DFT results

CdAlGaS<sub>4</sub> (P2), -1% strain applied along the [100] axis by SevenNet-0 (machine-learned potential) => volume per atom 23.4 Å3/atom
AlGa<sub>2</sub>P<sub>3</sub> (I-4m2), +2% (001) biaxial strain by GGA-PBEsol => volume per atom 20.6 Å3/atom
Ag<sub>4</sub>SrP<sub>2</sub> (R-3m) by GGA-PBE => volume per atom 20.3 Å3/atom
villiaumite (sodium fluoride) by MACE-MPA-0 (machine-learned potential) => volume per atom 13.3 Å3/atom [experimental value: volume 12.44 Å³/atom (303 K, diffraction)]
KTlTeCl<sub>6</sub> (P4<sub>2</sub>/mmc), under 3 GPa pressure by PET-OMat-S (machine-learned potential) => volume per atom 26.6 Å3/atom
2H-aluminum phosphide by GGA-PBE => volume per atom 20.9 Å3/atom
AlBN<sub>2</sub> (Pmm2), under 4.5 GPa pressure by r²SCAN+D3(BJ) => volume per atom 10.5 Å3/atom
PbAu<sub>2</sub>O<sub>4</sub> (I4<sub>1</sub>/a) by PW91 => volume per atom 14.7 Å3/atom